Simulation summary

Within DFT-r2SCAN, LuCu4In (P63mc) is found to have a G of 57 GPa and a modulus of elasticity of 148 GPa.
Within an independent-particle absorption spectrum (r²SCAN+rVV10, shifted to HSE06's gap), Cs2ReCl6 (Fm-3m) (gap: HSE06, wavelength: 589, thickness: 500) is found to have a calculated offset of the absorption edge above E_g of 0.29 eV, a real refractive index (589 nm) of 1.88 and a birefringence (λ = 589 nm) of 0.008.
Hg(OH)F (mercury(II) hydroxide fluoride) (P212121, no. 19) was studied in strained cells' levels (r²SCAN, without spin-orbit coupling), where its hole deformation potential equals 2.6 eV.
Al2GeTe (I-42d) was studied in r²SCAN's bands fitted to HSE06's (with spin-orbit coupling), where its band gap used in the calculation (HSE06 with spin-orbit coupling) equals 1.48 eV.
OsSbTe (P21/c, no. 14) (temperature: 300, bands: hse06, carriers: electrons, doping: 19) was studied in phonons at Γ and the response to a field (r²SCAN+rVV10), where its total (electronic + ionic) dielectric constant passed to AMSET equals 26.1 and its effective polar-mode energy E_po equals 27 meV.
Within DFT-r2SCAN, AlRb6Sb3 (P21/m, no. 11) is found to have a ρ_calc of 3.67 g/cc, a decomposition energy (negative if stable) of -28 meV per atom and a cohesion energy of 2.14 eV per atom.
Within DFT-r2SCAN, Al3Mg9Sr (C2/m, no. 12) is found to have a net magnetic moment μ of 0.00 μ_B/atom.
Within DD-RSH-CAM with spin-orbit coupling, Mg4Se3S (P-43m, no. 215) is found to have a calculated E_gap of 4.59 eV.
Zn3LiKO4 (Cm, no. 8) was studied in at 0 K, r²SCAN, where its largest clamped electro-optic coefficient equals 4.56 pm/V, its maximum clamped electro-optic figure of merit n³r/ε (ε along the field) equals 2.54 pm/V and its maximum clamped electro-optic figure of merit n³r equals 30.4 pm/V.
Bi10Te3 (R-3m) (temperature: 300) was studied in Boltzmann equation in PET-OMAD, on a structure that the potential relaxed and DFT didn't (remark: without scattering by electrons; metallic, and in good metals electrons carry most of the heat; the lattice part leaves out scattering by electrons, so may be too high), where its MLIP-BTE ⟨κ_lat⟩ at 300 K equals 1.47 W/m-K, its MLIP-BTE lattice thermal conductivity κ_L in the best-conducting direction at 300 K equals 1.54 W/m-K, its LTC in the most thermally resistive direction at 300 K from the phonon Boltzmann equation with MLIP force constants equals 1.32 W/m-K, its lattice thermal conductivity anisotropy ratio κ_max/κ_min at 300 K (BTE, machine-learned potential) equals 1.17, its isotropic average of κ_l at 300 K in the absence of isotopic disorder (MLFF-based Boltzmann transport calculation) equals 1.47 W/m-K and its lattice thermal conductivity along the a axis at 300 K from the Boltzmann transport equation with a machine learning interatomic potential equals 1.54 W/m-K.
Bi2Mg4O9 (P-3c1) was studied in strained cells' stresses (r²SCAN), where its P-wave modulus M as provided to AMSET equals 243 GPa.
Within DFT-r2SCAN, Rh3Sn (P63/mmc) is found to have a V/N of 15.1 Å³/atom.
RhAs2O6 (P42/mnm) was studied in DFT-r2SCAN, where its V/N equals 10.2 Å³/atom.
Within time-dependent r²SCAN, SnIrTm (P-62m, no. 189) is found to have a position of the main maximum of −Im(1/ε) in TD-DFT of 17.2 eV.
Within DFT-r2SCAN, CuPd6Te (Fm-3m, no. 225) is found to have a G of 28 GPa and a modulus of elasticity of 78 GPa.
TiCa6O8 (Fm-3m, no. 225) was studied in HSE06, on the structure from r²SCAN+rVV10, of the electrons alone, at long wavelengths, where its HSE06-calculated refractive-index anisotropy Δn equals 0.000 and its n (HSE06) equals 1.832.
ruarsite (RuAsS) was studied in r²SCAN+rVV10, where its ρ_calc equals 7.15 g/cc, its decomposition energy (negative if stable) equals -17 meV per atom and its cohesion energy equals 4.90 eV per atom. In the lab, it shows a density of 7.08 g/cm³ (ruarsite).
Within DFT-HSE06, PbBi2Nb2O9 (lead bismuth niobate) (Cmc21, no. 36) is found to have a V/N of 14.2 Å³/atom. When it is measured, the volume is 13.78 Å³/atom (diffraction).
Tl3P11 (Cm, no. 8) was studied in DFT-HSE06, where its HSE06-calculated scattering efficiency S of the strongest Raman band in the 150–450 cm⁻¹ region equals 2112.1 10⁻⁹ per cm and steradian, its HSE06 Raman efficiency summed over all non-longitudinal modes between 150 and 450 cm⁻¹ equals 7319.7 10⁻⁹ per cm and steradian and its Raman area ratio A_peak/A_total (strongest peak within 150–450 cm⁻¹ over full spectrum, HSE06) equals 15 %.
Sc2GeTe4 (C2/m, no. 12) was studied in Slack's formula on r²SCAN's elastic constants, where its phonon thermal conductivity at T = 300 K (Slack model) equals 4.39 W/m-K.
GaSc8S4 (I4/m, no. 87) was studied in DFT-r2SCAN, where its compression modulus equals 83 GPa.
Cr2GeTeO8 (Cmmm, no. 65) was studied in r²SCAN+U, where its mean free path at which the normalized cumulative κ_ph reaches 0.5 at 300 K in r²SCAN+U BTE calculations equals 99.2 nm and its Γ_4ph/Γ_total of heat-carrying phonons at 300 K (r2SCAN+U, BTE) equals 3.0 %.
Within Boltzmann equation in r²SCAN+D4, Sb8Te9 (R-3m, no. 166) is found to have a proportion of κ_L due to wave-like phonon tunnelling at 300 K (Boltzmann equation, r2SCAN) of 20.00 % and a mean phonon Γ/ω (r2SCAN+vdW, 300 K) of 3.5 %.
Ca2TiWO6 (P21/c) was studied in r²SCAN+U, where its calculated Kane energy E_P of the lowest direct interband transition equals 0.01 eV, its calculated offset of the absorption edge above E_g equals 0.52 eV, its birefringence (λ = 589 nm) equals 1.152 and its real refractive index (589 nm) equals 1.77.
Within r²SCAN+rVV10, Hg3Te2Br2 (I213, no. 199) is found to have a V/N of 31.3 Å³/atom. When it is measured, the volume is 31.01 Å³/atom (diffraction).
Within Meep, on r²SCAN, Fe5Co3 (Im-3m) is found to have a WGP extinction ratio at 365 nm of 36.1 dB and an optical transmission through the wire-grid polarizer (WGP) at 365 nm of 66 %.
Within DFT-HSE06, Sr3CaTi4O12 (Pm) is found to have a calculated E_gap of 3.65 eV.
PbFCl-type zirconium oxysulfide was studied in r²SCAN+rVV10, where its compression modulus equals 184 GPa.
The (211) surface of SrPd4As2 (P42/mnm) was studied in DFT-r2SCAN, where its specific surface energy equals 0.96 J/m².
Within Boltzmann equation in the hybrid HSE06, with N's mass set to 28, orthorhombic ZnSnN2 (Pna21) (temperature: 300, mass of: N, mass: 28.0) is found to have an average lattice thermal conductivity at 300 K from the Boltzmann transport equation (HSE06, mass of one element changed) of 37.17 W/m-K, a largest principal value of the HSE06 BTE lattice thermal conductivity tensor at 300 K after mass substitution on one element of 37.81 W/m-K, a smallest principal value of the HSE06 BTE lattice thermal conductivity tensor at 300 K with the mass of one element artificially altered of 36.04 W/m-K, a κ_ph along the most conductive direction divided by κ_ph along the least conductive at 300 K (Peierls–Boltzmann equation, HSE06, one element's mass artificially changed) of 1.05, a HSE06-BTE mean phonon thermal conductivity κ_ph at 300 K with no isotope disorder and the mass of one element substituted of 38.87 W/m-K and an average phonon linewidth-to-frequency ratio at 300 K from the HSE06 Boltzmann transport equation with the mass of one element altered of 0.70 %.
Within DFT-r2SCAN, Ir3Ti4(001) (P-1, no. 2) is found to have a work function of 4.06 eV.
Within DFT-r2SCAN, SnInBa (P63/mmc, no. 194) is found to have a G of 22 GPa and a modulus of elasticity of 54 GPa.